AgSnGaF6 (P3) (+1.5% biaxial strain in the (0001) plane) was studied in r²SCAN, where its lowest zone-center optical phonon frequency (negative if imaginary) equals 70.57 cm-1, its ⟨ε∞⟩ equals 2.956, its n_avg (long-wavelength limit, mean over directions) equals 1.719 and its refractive index difference ne − no equals -0.090.
Within r²SCAN, In6P5N (C222) is found to have a lowest zone-center optical phonon frequency (negative if imaginary) of 61.86 cm-1, a κl,avg (300 K) of 31.94 W/m·K and a κl,avg (300 K, no isotope scattering) of 32.10 W/m·K.
Within HSE06, K2MoOBr5 (I4mm) is found to have a lowest zone-center optical phonon frequency (negative if imaginary) of -31.99 cm-1.
Within r²SCAN, BaZnH2O2At2 (Cm) is found to have a lowest zone-center optical phonon frequency (negative if imaginary) of -136.5 cm-1.
Ni8AgAu (P2/m) was studied in r²SCAN, where its lowest zone-center optical phonon frequency (negative if imaginary) equals 48.35 cm-1.
Pt3SSe2Te3 (P3m1) (+1% uniaxial strain along [1-100]) was studied in r2SCAN+D3(BJ), where its lowest zone-center optical phonon frequency (negative if imaginary) equals 28.21 cm-1.
Al2Sn2Se3S (Fmm2) (-4.5% uniaxial strain along [010]) was studied in LDA, where its lowest zone-center optical phonon frequency (negative if imaginary) equals 55.17 cm-1.
Within PBEsol, TiAlC2 (P4/mmm) is found to have a lowest zone-center optical phonon frequency (negative if imaginary) of 216.2 cm-1.
Within r²SCAN, CsCl-type MnRh (+2.4% biaxial strain in the (110) plane) is found to have a lowest zone-center optical phonon frequency (negative if imaginary) of 203.6 cm-1.
Within r2SCAN+D3(BJ), SnF3 (C2/m) is found to have a lowest zone-center optical phonon frequency (negative if imaginary) of 39.13 cm-1.
Within r2SCAN+D3(BJ), BaS2O6 (R3) (on the lattice of CaS2O6) is found to have a lowest zone-center optical phonon frequency (negative if imaginary) of 48.20 cm-1.
Within PBEsol, Zr3Co (Cmcm) (+0.75% shear strain between [010] and [001]) is found to have a lowest zone-center optical phonon frequency (negative if imaginary) of 82.48 cm-1.
HfIr2Ga (I4/mmm) (-1.6% biaxial strain in the (001) plane) was studied in PBEsol, where its lowest zone-center optical phonon frequency (negative if imaginary) equals 123.5 cm-1.
Within r2SCAN+D3(BJ), Sn2S3Se (P-1) (-0.8% biaxial strain in the (100) plane) is found to have a lowest zone-center optical phonon frequency (negative if imaginary) of 69.62 cm-1.
Within LDA, Te2Se (P63mc) is found to have a lowest zone-center optical phonon frequency (negative if imaginary) of 26.98 cm-1.
Within PBEsol, w-boron monoarsenide (at 8 GPa) is found to have a lowest zone-center optical phonon frequency (negative if imaginary) of 127.5 cm-1, a ⟨ε∞⟩ of 9.555, a κl,avg (300 K) of 978.1 W/m·K, an in-plane (⊥ c) lattice thermal conductivity at 300 K of 1036 W/m·K, a c-axis component of the lattice thermal conductivity tensor at 300 K of 862.2 W/m·K and a κl,avg (300 K, no isotope scattering) of 1103 W/m·K. When BAs (F-43m) at ambient pressure is measured, the thermal conductivity is 1200 W/(m K) (300 K). When BAs (zincblende, F-43m) at ambient pressure is measured, the thermal conductivity is 11.4 W/(cm K) and the thermal conductivity is 1160 W/(m K) (single crystal, 298 K, natural boron, highest of many spots, time-domain thermoreflectance).
Ag3Pd (Pm-3m) was studied in PET-OMAD-S (machine-learned potential), where its lowest zone-center optical phonon frequency (negative if imaginary) equals 125.2 cm-1.
Within PET-OMAD-S+D3(BJ) (machine-learned potential), Hg2Cd2Se3Te (Pm) (+1.5% biaxial strain in the (100) plane) is found to have a lowest zone-center optical phonon frequency (negative if imaginary) of 12.10 cm-1.
Within HSE06, Cu2Ga2Se3S (C2) (at 4 GPa) is found to have a lowest zone-center optical phonon frequency (negative if imaginary) of 61.37 cm-1.
Within SevenNet-0 (machine-learned potential), open-framework elemental silicon (Si24) (+1.12% shear strain between [010] and [001]) is found to have a lowest zone-center optical phonon frequency (negative if imaginary) of 53.08 cm-1.
Zn3MoO6 (R3) (+2% biaxial strain in the (0001) plane) was studied in r²SCAN, where its lowest zone-center optical phonon frequency (negative if imaginary) equals 62.72 cm-1, its ⟨ε∞⟩ equals 4.805, its n_avg (long-wavelength limit, mean over directions) equals 2.192 and its refractive index difference ne − no equals -0.205.
YAuGa (P63mc) (on the lattice of YAuSi) was studied in r²SCAN, where its lowest zone-center optical phonon frequency (negative if imaginary) equals 68.40 cm-1.
Cr3Ge (Pm-3n) (-4.5% biaxial strain in the (111) plane, other dimensions held) was studied in CHGNet 0.3.0 (machine-learned potential), where its lowest zone-center optical phonon frequency (negative if imaginary) equals 112.3 cm-1.
cadmium monoxide (CdO) (R3m) was studied in r²SCAN, where its lowest zone-center optical phonon frequency (negative if imaginary) equals 45.07 cm-1, its κl,avg (300 K) equals 11.61 W/m·K, its in-plane (⊥ c) lattice thermal conductivity at 300 K equals 11.51 W/m·K, its c-axis component of the lattice thermal conductivity tensor at 300 K equals 11.79 W/m·K and its κl,avg (300 K, no isotope scattering) equals 12.01 W/m·K.
Within PET-OMat-S (machine-learned potential), nickel orthogermanate (Ni2GeO4) (Fd-3m) (-2% biaxial strain in the (001) plane) is found to have a lowest zone-center optical phonon frequency (negative if imaginary) of 145.4 cm-1.
RbK3Zn2As2H2 (Pm) (-2.4% uniaxial strain along [001]) was studied in r²SCAN, where its lowest zone-center optical phonon frequency (negative if imaginary) equals 49.51 cm-1, its ⟨ε∞⟩ equals 5.205 and its n_avg (long-wavelength limit, mean over directions) equals 2.281.
Mn2PtGe (P4/mmm) (-1.2% uniaxial strain along [100]) was studied in HSE12, where its lowest zone-center optical phonon frequency (negative if imaginary) equals 90.34 cm-1.
CsRbK2ZnSb2 (R3m) was studied in PET-OMat-S (machine-learned potential), where its lowest zone-center optical phonon frequency (negative if imaginary) equals 18.60 cm-1.
Within PBEsol, Sc2Pt4Cu2B (I4/mmm) is found to have a lowest zone-center optical phonon frequency (negative if imaginary) of 63.16 cm-1.
Within rev-vdW-DF2, TaNbN (P4/nmm) is found to have a lowest zone-center optical phonon frequency (negative if imaginary) of 99.40 cm-1.
Within PBEsol, MgSnP2O8 (C2/m) (-0.5% biaxial strain in the (100) plane) is found to have a lowest zone-center optical phonon frequency (negative if imaginary) of 147.2 cm-1, a ⟨ε∞⟩ of 3.108 and a n_avg (long-wavelength limit, mean over directions) of 1.763.
CdZn4S2Se3 (R3m) was studied in PBEsol, where its lowest zone-center optical phonon frequency (negative if imaginary) equals 32.96 cm-1.